Calculations on ZrSiO4 (I41/amd) with r2SCAN+D3 yield an isotropic modulus of rigidity of 108 GPa, an isotropic Young's modulus of 280 GPa, a Poisson's ratio of a randomly oriented polycrystal of 0.298, a C11 of 428 GPa, a C12 of 67.9 GPa and a C13 of 156 GPa. Experiment gives it a shear modulus of 108.92 GPa (zircon, single crystal, 298 K, Hill average from single-crystal elastic constants, ultrasonic pulse), a Young's modulus of 165 GPa (zircon, ceramic, 298 K), a Poisson's ratio of 0.25 (zircon, 298 K), a C11 of 424.4 GPa (zircon), a C12 of 70.3 GPa (zircon) and a C13 of 149 GPa (zircon, single crystal, 298 K, nonmetamict). Calculations on otavite (CdCO3) (R-3c) with revPBE yield an isotropic modulus of rigidity of 28.9 GPa, an isotropic Young's modulus of 77.3 GPa, a Poisson's ratio of a randomly oriented polycrystal of 0.337, a C11 of 145 GPa, a C12 of 73.4 GPa and a C13 of 55.2 GPa. Calculations on Ni2Si (Pnma) with RPBE yield an isotropic modulus of rigidity of 57.9 GPa, an isotropic Young's modulus of 157 GPa, a Poisson's ratio of a randomly oriented polycrystal of 0.353, a C11 of 193 GPa, a C12 of 139 GPa and a C13 of 134 GPa. In the lab, it shows a Young's modulus of 160.88 GPa. With rVV10, we obtain for pyrope (Mg3Al2Si3O12) an isotropic modulus of rigidity of 83.6 GPa, an isotropic Young's modulus of 214 GPa, a Poisson's ratio of a randomly oriented polycrystal of 0.278, a C11 of 274 GPa, a C12 of 103 GPa and a C13 of 103 GPa. Measurements on it find a shear modulus of 89.6 GPa (pyrope, 298 K, Voigt-Reuss-Hill average), a Poisson's ratio of 0.28 (pyrope garnet), a C11 of 295 GPa (pyrope, garnet, single crystal, 298 K) and a C12 of 111.1 GPa (single crystal, Brillouin spectroscopy). With DFT-PBEsol, we obtain for Mn2SiO4 (Pnma) an isotropic modulus of rigidity of 42.7 GPa, an isotropic Young's modulus of 115 GPa, a Poisson's ratio of a randomly oriented polycrystal of 0.347, a C11 of 153 GPa, a C12 of 91.6 GPa and a C13 of 86.0 GPa. In the lab, it shows a shear modulus of 54.5 GPa (300 K, isotropic average) and a Poisson's ratio of 0.315 (300 K, isotropic aggregate average, from elastic constants). With RPBE, we obtain for DyVO4 (I41/amd) an isotropic modulus of rigidity of 47.0 GPa, an isotropic Young's modulus of 124 GPa, a Poisson's ratio of a randomly oriented polycrystal of 0.320, a C11 of 201 GPa, a C12 of 38.0 GPa and a C13 of 76.5 GPa. When DyVO4 (I41/amd) is measured, the C11 is 242 GPa (tetragonal I4_1/amd, 298 K, Brillouin scattering) and the C12 is 50 GPa (tetragonal I4_1/amd, 298 K, Brillouin scattering). Calculations on EuB6 (Pm-3m) with HSE06+D3 yield an isotropic modulus of rigidity of 122 GPa, an isotropic Young's modulus of 293 GPa, a Poisson's ratio of a randomly oriented polycrystal of 0.199, a C11 of 471 GPa, a C12 of 8.0 GPa and a C13 of 8.0 GPa. In experiments on it, the C11 is 415 GPa (single crystal, 200 K, ultrasonic) and the C12 is 42 GPa (single crystal, 200 K, ultrasonic). Calculations on Ti2SnC MAX phase with vdW-DF-cx yield an isotropic modulus of rigidity of 100 GPa, an isotropic Young's modulus of 245 GPa, a Poisson's ratio of a randomly oriented polycrystal of 0.223, a C11 of 277 GPa, a C12 of 86.7 GPa and a C13 of 80.2 GPa. Experiment gives it a shear modulus of 83.9 GPa, a Young's modulus of 207.4 GPa and a Poisson's ratio of 0.24. Calculations on Ge with DFT-PBE yield an isotropic modulus of rigidity of 45.4 GPa, an isotropic Young's modulus of 109 GPa, a Poisson's ratio of a randomly oriented polycrystal of 0.194, a C11 of 104 GPa, a C12 of 36.7 GPa and a C13 of 36.7 GPa. Experiment gives it a shear modulus of 54.8 GPa, a Young's modulus of 132 GPa, a Poisson's ratio of 0.278 (cubic), a C11 of 129 GPa (single crystal, 300 K) and a C12 of 48.23 GPa (single crystal, 298 K). With r2SCANh, we obtain for LaRu4P12 (Im-3) an isotropic modulus of rigidity of 115 GPa, an isotropic Young's modulus of 285 GPa, a Poisson's ratio of a randomly oriented polycrystal of 0.238, a C11 of 326 GPa, a C12 of 109 GPa and a C13 of 109 GPa. With optB88-vdW, we obtain for thallium chloride (TlCl) (Pm-3m) an isotropic modulus of rigidity of 11.3 GPa, an isotropic Young's modulus of 29.9 GPa, a Poisson's ratio of a randomly oriented polycrystal of 0.322, a C11 of 46.6 GPa, a C12 of 18.8 GPa and a C13 of 18.8 GPa. When it is measured, the shear modulus is 9 GPa, the Young's modulus is 24 GPa, the Poisson's ratio is 0.324 (CsCl type, 298 K, Hill average from single-crystal constants, ultrasonic pulse), the C11 is 40.1 GPa (single crystal) and the C12 is 15.3 GPa (single crystal). With B3LYP, we obtain for gamma-Ge3N4 an isotropic modulus of rigidity of 174 GPa, an isotropic Young's modulus of 418 GPa, a Poisson's ratio of a randomly oriented polycrystal of 0.198, a C11 of 378 GPa, a C12 of 157 GPa and a C13 of 157 GPa. Measurements on Ge3N4 (Fd-3m) find a shear modulus of 141 GPa (γ, spinel, nanoindentation). With SCAN, we obtain for hexagonal CdSe an isotropic modulus of rigidity of 15.0 GPa, an isotropic Young's modulus of 41.1 GPa, a Poisson's ratio of a randomly oriented polycrystal of 0.369, a C11 of 72.9 GPa, a C12 of 44.3 GPa and a C13 of 38.6 GPa. When CdSe (P63mc) is measured, the shear modulus is 15.3 GPa, the Young's modulus is 50 GPa, the Poisson's ratio is 0.37, the C11 is 74.9 GPa (wurtzite, single crystal, 298 K, adiabatic), the C12 is 45.2 GPa (hexagonal, point group 6mm, single crystal) and the C13 is 39.3 GPa (hexagonal, single crystal, constant electric field). With PBE0, we obtain for B2 NiAl an isotropic modulus of rigidity of 89.5 GPa, an isotropic Young's modulus of 229 GPa, a Poisson's ratio of a randomly oriented polycrystal of 0.279, a C11 of 249 GPa, a C12 of 134 GPa and a C13 of 134 GPa. In the lab, it shows a shear modulus of 71.5 GPa (polycrystal, 295 K), a Young's modulus of 188 GPa (B2, polycrystal, 298 K, stoichiometric), a Poisson's ratio of 0.318 (ultrasonic pulse-echo), a C11 of 212 GPa and a C12 of 143 GPa (B2, single crystal, 298 K). With AM05, we obtain for akimotoite (MgSiO3) (R-3) an isotropic modulus of rigidity of 124 GPa, an isotropic Young's modulus of 306 GPa, a Poisson's ratio of a randomly oriented polycrystal of 0.240, a C11 of 433 GPa, a C12 of 144 GPa and a C13 of 73.7 GPa. Experimentally, it has a shear modulus of 132 GPa (akimotoite), a Poisson's ratio of 0.24 (akimotoite), a C11 of 472 GPa (ilmenite structure, 298 K), a C12 of 168 GPa (ilmenite, single crystal) and a C13 of 78 GPa (single crystal, Brillouin spectroscopy at room conditions). Experimentally, MgSiO3 (phase not stated) has a Young's modulus of 90 GPa (ceramic). With RPBE, we obtain for strontianite (SrCO3) an isotropic modulus of rigidity of 25.0 GPa, an isotropic Young's modulus of 64.1 GPa, a Poisson's ratio of a randomly oriented polycrystal of 0.281, a C11 of 64.6 GPa, a C12 of 22.9 GPa and a C13 of 30.5 GPa. In experiments on SrCO3 (Pnma), the shear modulus is 32 GPa (strontianite (aragonite type), single crystal, 298 K, from single-crystal stiffnesses, Brillouin spectroscopy). With DFT-PBE, we obtain for alpha-Sr3(PO4)2 (R-3m) an isotropic modulus of rigidity of 36.9 GPa, an isotropic Young's modulus of 96.1 GPa, a Poisson's ratio of a randomly oriented polycrystal of 0.302, a C11 of 133 GPa, a C12 of 60.7 GPa and a C13 of 45.0 GPa. Calculations on rhenium carbide (Re2C) (P6_3/mmc) with rVV10 yield an isotropic modulus of rigidity of 253 GPa, an isotropic Young's modulus of 622 GPa, a Poisson's ratio of a randomly oriented polycrystal of 0.227, a C11 of 690 GPa, a C12 of 207 GPa and a C13 of 188 GPa. Calculations on rhombohedral LiNbO3 (R3c) with DFT-r2SCAN yield an isotropic modulus of rigidity of 67.9 GPa, an isotropic Young's modulus of 171 GPa, a Poisson's ratio of a randomly oriented polycrystal of 0.259, a C11 of 210 GPa, a C12 of 63.9 GPa and a C13 of 69.9 GPa. Experimentally, LiNbO3 (R3c) has a shear modulus of 68 GPa, a Young's modulus of 170 GPa, a Poisson's ratio of 0.261 (trigonal, single crystal, 298 K, Hill average of single-crystal constants, adiabatic, ultrasonic pulse), a C11 of 199.2 GPa (296 K, ultrasonic velocities), a C12 of 53 GPa (trigonal, single crystal, 298 K) and a C13 of 75 GPa (single crystal, constant field). Calculations on gallium antimonide (GaSb) with SCAN yield an isotropic modulus of rigidity of 34.1 GPa, an isotropic Young's modulus of 84.7 GPa, a Poisson's ratio of a randomly oriented polycrystal of 0.243, a C11 of 86.7 GPa, a C12 of 39.0 GPa and a C13 of 39.0 GPa. Measurements on it find a shear modulus of 34.2 GPa (isotropic average of measured elastic constants), a Young's modulus of 76 GPa (sphalerite), a Poisson's ratio of 0.3 (sphalerite), a C11 of 88.38 GPa (zinc blende, 300 K) and a C12 of 40.27 GPa (zinc blende, 300 K). With r2SCANh, we obtain for gamma-CuBr an isotropic modulus of rigidity of 11.4 GPa, an isotropic Young's modulus of 31.6 GPa, a Poisson's ratio of a randomly oriented polycrystal of 0.390, a C11 of 56.1 GPa, a C12 of 43.6 GPa and a C13 of 43.6 GPa. In the lab, CuBr (F-43m) shows a C11 of 43.5 GPa and a C12 of 34.9 GPa. With r2SCAN+rVV10, we obtain for Au an isotropic modulus of rigidity of 21.7 GPa, an isotropic Young's modulus of 62.3 GPa, a Poisson's ratio of a randomly oriented polycrystal of 0.438, a C11 of 184 GPa, a C12 of 159 GPa and a C13 of 159 GPa. When it is measured, the shear modulus is 27 GPa, the Young's modulus is 81 GPa (fcc), the Poisson's ratio is 0.425 (fcc, 293 K), the C11 is 186 GPa (single crystal, 298 K, adiabatic) and the C12 is 162 GPa (fcc). Calculations on lead hafnium oxide (PbHfO3) (Pbam) with r2SCAN+D3 yield an isotropic modulus of rigidity of 80.9 GPa, an isotropic Young's modulus of 204 GPa, a Poisson's ratio of a randomly oriented polycrystal of 0.259, a C11 of 212 GPa, a C12 of 94.4 GPa and a C13 of 66.6 GPa. With DFT-PBE, we obtain for wurtzite ZnS an isotropic modulus of rigidity of 32.7 GPa, an isotropic Young's modulus of 84.8 GPa, a Poisson's ratio of a randomly oriented polycrystal of 0.296, a C11 of 115 GPa, a C12 of 51.2 GPa and a C13 of 38.6 GPa. Experiment gives ZnS (P63mc) a shear modulus of 33.3 GPa (single crystal), a Young's modulus of 87.3 GPa (single crystal), a Poisson's ratio of 0.31 (single crystal), a C11 of 122 GPa (single crystal, ultrasonic), a C12 of 59 GPa (single crystal, ultrasonic) and a C13 of 46 GPa (single crystal, ultrasonic). With vdW-DF2, we obtain for ulexite (NaCaB5O6(OH)6·5H2O) an isotropic modulus of rigidity of 17.4 GPa, an isotropic Young's modulus of 45.0 GPa, a Poisson's ratio of a randomly oriented polycrystal of 0.292, a C11 of 72.6 GPa, a C12 of 17.3 GPa and a C13 of 18.9 GPa. With revPBE+D3, we obtain for skutterudite IrAs3 an isotropic modulus of rigidity of 90.9 GPa, an isotropic Young's modulus of 226 GPa, a Poisson's ratio of a randomly oriented polycrystal of 0.243, a C11 of 281 GPa, a C12 of 79.7 GPa and a C13 of 79.7 GPa. Calculations on antifluorite Mg2Ge with DFT-HSE06 yield an isotropic modulus of rigidity of 47.6 GPa, an isotropic Young's modulus of 111 GPa, a Poisson's ratio of a randomly oriented polycrystal of 0.161, a C11 of 120 GPa, a C12 of 21.8 GPa and a C13 of 21.8 GPa. In the lab, it shows a shear modulus of 46.8 GPa (Voigt average from measured stiffnesses), a C11 of 117.9 GPa (sound velocities) and a C12 of 23 GPa. Calculations on wurtzite-derived BeSiN2 with OFR2 yield an isotropic modulus of rigidity of 174 GPa, an isotropic Young's modulus of 415 GPa, a Poisson's ratio of a randomly oriented polycrystal of 0.192, a C11 of 495 GPa, a C12 of 122 GPa and a C13 of 77.6 GPa. With revPBE, we obtain for BN (F-43m) an isotropic modulus of rigidity of 373 GPa, an isotropic Young's modulus of 833 GPa, a Poisson's ratio of a randomly oriented polycrystal of 0.116, a C11 of 763 GPa, a C12 of 161 GPa and a C13 of 161 GPa. As measured, it has a shear modulus of 405 GPa (cubic, polycrystal, 298 K, binderless sintered, grain size 2-12 um), a Young's modulus of 909 GPa (cubic, polycrystal, 298 K), a Poisson's ratio of 0.15 (cubic), a C11 of 820 GPa (cubic (c-BN)) and a C12 of 190 GPa. With r2SCAN+rVV10, we obtain for Pb4FeSb6S14 (P2_1/c) an isotropic modulus of rigidity of 17.6 GPa, an isotropic Young's modulus of 45.6 GPa, a Poisson's ratio of a randomly oriented polycrystal of 0.293, a C11 of 55.1 GPa, a C12 of 22.4 GPa and a C13 of 32.2 GPa. With rev-vdW-DF2, we obtain for platinum arsenide (PtAs2) (Pa-3) an isotropic modulus of rigidity of 86.3 GPa, an isotropic Young's modulus of 215 GPa, a Poisson's ratio of a randomly oriented polycrystal of 0.245, a C11 of 300 GPa, a C12 of 61.2 GPa and a C13 of 61.2 GPa. With optB88-vdW, we obtain for Ti2AlC MAX phase (P63/mmc) an isotropic modulus of rigidity of 112 GPa, an isotropic Young's modulus of 265 GPa, a Poisson's ratio of a randomly oriented polycrystal of 0.180, a C11 of 300 GPa, a C12 of 62.0 GPa and a C13 of 62.2 GPa. In the lab, it shows a shear modulus of 119 GPa (MAX phase, hexagonal), a Young's modulus of 277 GPa (polycrystal, ultrasonic speeds of sound) and a Poisson's ratio of 0.169 (300 K, resonant ultrasound spectroscopy).